Ni2CoFe in F-43m by MACE-MPA-0 (machine-learned potential) → elastic constant C11 182.2 GPa, elastic constant C12 199.7 GPa, elastic constant C44 156.1 GPa
BaPtPb in P-6m2 by PBE → lowest optical phonon at the zone centre (negative if imaginary) 48.30 cm⁻¹
Sn5MgO6 in Cm by r2SCAN → calculated smallest direct gap 1.678 eV
ordered Cd0.5Zn0.5Se in R3m by Stillinger-Weber (force field) → volume 25.1 Å³ per atom
NiPt2CoGe4 in Pm, -0.8% uniaxial strain along [100] by r2SCAN → density of states within about 0.2 eV of the Fermi level 0.366 states/eV per atom, energy relative to the unstrained cell 0.524 meV/atom, uniaxial stress, positive in tension -1.218 GPa
AlHf6SiC4 in P-6m2 by SCAN → calculated band gap 0.00 eV
GaScCu2O4 in P-3m1 by MACE-MPA-0 (machine-learned potential) → lowest optical phonon at the zone centre (negative if imaginary) 51.16 cm⁻¹
ordered ZnS0.5Te0.5 in R3m, +0.75% uniaxial strain along [0001] by r2SCAN (remark: without LO-TO splitting) → top optical phonon 295 cm⁻¹
Y3LaO6 in R32, R3 order with 38% unlike pairs by PBE (remark: doubtful: it includes the strain energy of another functional's geometry) → energy relative to the R3 order with 50% unlike pairs 3.835 meV/atom
ordered Nb0.5Ta0.5B in P4/mmm by PET-MAD-S 1.6 (machine-learned potential) → bulk modulus 241 GPa
IrCu2Al3 in P4/mmm by PET-OMat-S (machine-learned potential) → energy of formation -0.44 eV per atom
yttrium scandate (YScO3) in P3m1, on the lattice of LaScO3 by PBE (remark: doubtful) → hole mass (harmonic mean over directions) 1.191 m_e
ordered BaZr0.5Ti0.5O3 in P4/mmm, started as P4/mmm by MACE-MPA-0 (machine-learned potential) → volume 14.3 Å³ per atom
ordered Si0.5Ge0.5 in P6_3/mmc by PBEsol → bulk modulus 81 GPa
VCrO3 in R3c by vdW-DF-cx → volume 9.5 Å³ per atom
ordered AlP0.8As0.2 in I-4m2 by SevenNet-0 (machine-learned potential) → lowest optical phonon at the zone centre (negative if imaginary) 82.57 cm⁻¹
c-hafnium(IV) nitride, +2% biaxial strain in the (111) plane by PBE (remark: doubtful) → energy relative to the unstrained cell 8.700 meV/atom
InFeCsF6 in Imma by PBE+U → net moment 0.00 μB per atom
4H-Ge in P63/mmc, +1.2% biaxial strain in the (0001) plane by RPBE → energy relative to the unstrained cell 2.552 meV/atom, mean in-plane stress, positive in tension 1.554 GPa
Al4PN3 in P-43m by r²SCAN+D3(BJ) → volume 12.4 Å³ per atom
Ag2CdPb in F-43m by PBEsol → density of states within about 0.2 eV of the Fermi level 0.346 states/eV per atom, mean Fermi velocity 10.76 10⁵ m/s
SnPdAg2 in Pm, +1.6% uniaxial strain along [100] by MACE-MPA-0 (machine-learned potential) → energy relative to the unstrained cell 0.724 meV/atom, uniaxial stress, positive in tension 0.775 GPa
Ti2TaHfSi4 in Pmmm, at 6 GPa by PET-OMat-S (machine-learned potential) → volume 15.1 Å³ per atom
HgK2O2 in I4/mmm by GW (G₀W₀@PBE) → calculated smallest direct gap 4.235 eV
SnMn3 in P6_3/mmc, +1% biaxial strain in the (0001) plane, other dimensions held by PBEsol → largest spin moment on one atom 1.679 μB, energy relative to the unstrained cell 2.958 meV/atom, mean in-plane stress, positive in tension 3.842 GPa [observed: unstrained SnMn3 (P63/mmc): ordered moment 3 μB (for Mn, by neutron diffraction)]
ordered Hf0.5Ti0.5SiO4 in Immm by SevenNet-0 (machine-learned potential) → energy of formation -2.88 eV per atom
hexagonal yttrium orthoaluminate in P6_3/mmc by MACE-MPA-0+D3(BJ) (machine-learned potential) → volume 11.9 Å³ per atom [observed: volume 12.34 Å³/atom (diffraction)]
manganese sulfide (MnS) in P6_3/mmc by r2SCAN → net moment 0.00 μB per atom
NbHf2TiC4 in C2/m, +1.6% biaxial strain in the (100) plane by PET-OMat-S (machine-learned potential) → energy relative to the unstrained cell 9.082 meV/atom, mean in-plane stress, positive in tension 7.625 GPa
zinc-blende CdSe in F-43m, on the lattice of HgSe by Stillinger-Weber (force field) → shear modulus (Hill average) 30.66 GPa, Young's modulus (Hill average) 76.62 GPa, elastic constant C11 84.27 GPa, elastic constant C12 34.29 GPa, elastic constant C44 35.15 GPa, Poisson's ratio (Hill average) 0.249 [observed: CdSe (F-43m): Young's modulus 53 GPa (film, on GaSb (211)B substrate, nanoindentation); unstrained CdSe (P63mc): shear modulus 15.29 GPa (polycrystal, 295 K, from pulse-echo speeds of sound), Poisson's ratio 0.37]
Pd2AuAg in C2/m, at 15 GPa by PBE → density of states at the Fermi level 0.527 states/eV per atom, mean Fermi velocity 5.703 10⁵ m/s
TlPbI3 in Cmcm by PBEsol → calculated smallest direct gap 2.069 eV [observed: band gap 2.25 eV (single crystal)]